We ran r2SCAN meta-GGA on Al2Hf6Zn (P-62m) and found that its hafnium 5d density of states at the Fermi energy per eV per hafnium atom is 0.94, its zinc 3d density of states at the Fermi energy per eV per zinc atom is 0.037 and its aluminum 3p density of states at the Fermi energy per eV per aluminum atom is 0.23. We ran r2SCAN meta-GGA on Ga3Rh2Y3 (Cmcm) and found that its width of the photon-energy range with hyperbolic dispersion is 0.00 eV and its mean interband ε″ (800–2500 nm) is 36. When CsO8SbV2 (P-3) is calculated with r2SCAN meta-GGA, the nearest-neighbour V–O distance is 1.61 angstrom, the nearest-neighbour Sb–O distance is 1.97 angstrom and the nearest-neighbour Cs–O distance is 3.22 angstrom. We ran r2SCAN+rVV10 on C5H6O3 (P2_1/c) and found that its nearest-neighbour H–O distance is 1.01 angstrom, its nearest-neighbour C–H distance is 1.09 angstrom and its nearest-neighbour C–O distance is 1.21 angstrom. When AgZn3Al3 (P63/m) is calculated with r2SCAN meta-GGA, the DOS(EF) is 0.37 per eV per atom. When Cs3Pu3S8Sb (R-3m) is calculated with r2SCAN+rVV10, the size of the Sb NMR quadrupolar coupling CQ is 45.0 MHz and the highest nuclear quadrupole resonance frequency of antimony is 13.5 MHz. When Br2CuLi (I-42d) is calculated with r2SCAN meta-GGA, the energy above the convex hull is 30 meV per atom, the cohesion energy is 3.06 eV atom⁻¹ and the ρ is 4.03 g/cm^3. Experimentally, Cs2PdCl4 (P4/mmm) has a volume of 36.76 Å³/atom (diffraction). We ran r2SCAN+rVV10 on cesium tetrachloropalladate(II) (P4/mmm) and found that its atomic volume is 36.0 Å³ per atom.